MnP-type NiGe, +1.6% biaxial strain in the (001) plane
functional: DFT-PBE
density of states within about 0.2 eV of the Fermi level: 0.285 states/eV per atom
energy relative to the unstrained cell: 4.462 meV/atom
mean in-plane stress, positive in tension: 3.275 GPa

HfN (P6_3/mmc), +1.6% uniaxial strain along [0001]
functional: WC
density of states within about 0.2 eV of the Fermi level: 0.282 states/eV per atom
energy relative to the unstrained cell: 4.781 meV/atom
uniaxial stress, positive in tension: 8.374 GPa

FeCuCa2O4 (P4/mmm), +3.6% biaxial strain in the (001) plane
functional: PBE+rVV10L
density of states within about 0.2 eV of the Fermi level: 0.262 states/eV per atom
spin polarisation near the Fermi level: -43.26 %
largest spin moment on one atom: 3.193 μB
energy relative to the unstrained cell: 34.64 meV/atom
mean in-plane stress, positive in tension: 12.26 GPa

Sn4Cu2AuCo (P3m1)
functional: DFT-PBEsol
density of states within about 0.2 eV of the Fermi level: 0.442 states/eV per atom

NiAs-type CrTe, +0.75% shear strain between [11-20] and [0001]
functional: DFT (LDA)
density of states within about 0.2 eV of the Fermi level: 0.737 states/eV per atom
mean Fermi velocity: 3.737 10⁵ m/s
spin polarisation near the Fermi level: 37.68 %
largest spin moment on one atom: 3.377 μB
energy relative to the unstrained cell: 0.200 meV/atom
shear stress: 0.412 GPa
lab value: unstrained CrTe (NiAs type, P63/mmc): ordered moment = 2.45 μB (for Cr)

Hf2Ta3C5 (I4/mmm)
functional: DFT (LDA)
density of states within about 0.2 eV of the Fermi level: 0.290 states/eV per atom

beta-Ti3Au (Pm-3n), +1.6% biaxial strain in the (001) plane
functional: WC
density of states within about 0.2 eV of the Fermi level: 1.014 states/eV per atom
energy relative to the unstrained cell: 6.446 meV/atom
mean in-plane stress, positive in tension: 4.558 GPa

Zn2Au (I4/mmm)
functional: WC
density of states within about 0.2 eV of the Fermi level: 0.253 states/eV per atom
mean Fermi velocity: 11.96 10⁵ m/s

TiHfN (Cmmm)
functional: SCAN
density of states within about 0.2 eV of the Fermi level: 0.433 states/eV per atom

Ge2Si2C (R3m), -3% biaxial strain in the (0001) plane
functional: PBE+D3(BJ)
density of states within about 0.2 eV of the Fermi level: 0.218 states/eV per atom

WZrC2 (P-6m2), +2.4% biaxial strain in the (0001) plane, other dimensions held
functional: DFT (LDA)
density of states within about 0.2 eV of the Fermi level: 0.661 states/eV per atom
mean Fermi velocity: 2.919 10⁵ m/s

NiTiZr2Si4 (Pm)
functional: PW91
density of states within about 0.2 eV of the Fermi level: 0.507 states/eV per atom

VSnSe4, sheet, +2% uniaxial strain along a shortest lattice vector
functional: DFT-PBE
density of states within about 0.2 eV of the Fermi level: 0.486 states/eV per atom

Tl2Ga2SeTe3 (Pmm2), at 4.5 GPa
functional: DFT-PBE
density of states within about 0.2 eV of the Fermi level: 0.414 states/eV per atom

VCa3CAs2 (P-6m2)
functional: DFT-PBEsol
density of states within about 0.2 eV of the Fermi level: 0.582 states/eV per atom
spin polarisation near the Fermi level: 22.22 %
largest spin moment on one atom: 1.875 μB

AlB2-type CrB2, at 16 GPa
functional: DFT-PBE
density of states within about 0.2 eV of the Fermi level: 0.776 states/eV per atom
mean Fermi velocity: 2.808 10⁵ m/s
spin polarisation near the Fermi level: 53.83 %
largest spin moment on one atom: 0.684 μB
Drude plasma energy (mean over directions): 5.611 eV
Drude plasma energy (in the basal plane): 5.219 eV
lab value: CrB2 (P6/mmm): ordered moment = 0.5 μB (for Cr, in a cycloidal order, by neutron scattering, on a very thin sample)

CsCl-type MgLa
functional: DFT-PBEsol
density of states within about 0.2 eV of the Fermi level: 0.981 states/eV per atom
mean Fermi velocity: 3.738 10⁵ m/s

Sn2BaPAs (P4mm)
functional: DFT-r2SCAN
remark: doubtful
density of states within about 0.2 eV of the Fermi level: 0.401 states/eV per atom

BiIn (P4/nmm), +2.4% uniaxial strain along [001], other dimensions held
functional: PBE+D3(BJ)
density of states within about 0.2 eV of the Fermi level: 0.280 states/eV per atom
energy relative to the unstrained cell: 2.418 meV/atom
uniaxial stress, positive in tension: 1.011 GPa

PdPt5Ge3 (Amm2), at 12 GPa
functional: SCAN
density of states within about 0.2 eV of the Fermi level: 0.198 states/eV per atom

TaNbN2 (Imm2)
functional: AM05
remark: doubtful
density of states within about 0.2 eV of the Fermi level: 0.071 states/eV per atom

GaCuSi (P4/nmm)
functional: DFT-PBE
density of states within about 0.2 eV of the Fermi level: 0.285 states/eV per atom

Zn2Ta (Fd-3m)
functional: DFT-PBE
density of states within about 0.2 eV of the Fermi level: 0.378 states/eV per atom

WTiSi4 (Amm2), -3.6% uniaxial strain along [001], other dimensions held
functional: DFT-PBEsol
density of states within about 0.2 eV of the Fermi level: 0.478 states/eV per atom
energy relative to the unstrained cell: 17.09 meV/atom
uniaxial stress, positive in tension: -11.59 GPa

SnTiSe4, nanosheet
functional: DFT-PBEsol
density of states within about 0.2 eV of the Fermi level: 0.224 states/eV per atom

NiPt2CoSi4 (Pm)
functional: DFT-r2SCAN
density of states within about 0.2 eV of the Fermi level: 0.278 states/eV per atom

ZrMo2NbN4 (Cmmm)
functional: DFT (LDA)
density of states within about 0.2 eV of the Fermi level: 0.591 states/eV per atom

CuVBr2F (P2/m), at 2.5 GPa
functional: DFT-PBEsol
density of states within about 0.2 eV of the Fermi level: 0.474 states/eV per atom
spin polarisation near the Fermi level: 99.47 %
largest spin moment on one atom: 2.439 μB

WMoCo2Al4 (Pmm2), -1% biaxial strain in the (001) plane
functional: DFT-PBE
remark: not the ground state
density of states within about 0.2 eV of the Fermi level: 0.772 states/eV per atom
spin polarisation near the Fermi level: 7.25 %
largest spin moment on one atom: 0.913 μB
energy relative to the unstrained cell: 2.445 meV/atom
mean in-plane stress, positive in tension: -2.882 GPa

SnReS2Se2 (P3m1), at 1.5 GPa
functional: rVV10
density of states within about 0.2 eV of the Fermi level: 0.477 states/eV per atom

zinc blende NbN
functional: DFT-PBEsol
density of states within about 0.2 eV of the Fermi level: 0.672 states/eV per atom
mean Fermi velocity: 3.819 10⁵ m/s
energy relative to the rocksalt structure: 337.2 meV/atom

Hf3Te4 (R-3m)
functional: rev-vdW-DF2
density of states within about 0.2 eV of the Fermi level: 0.773 states/eV per atom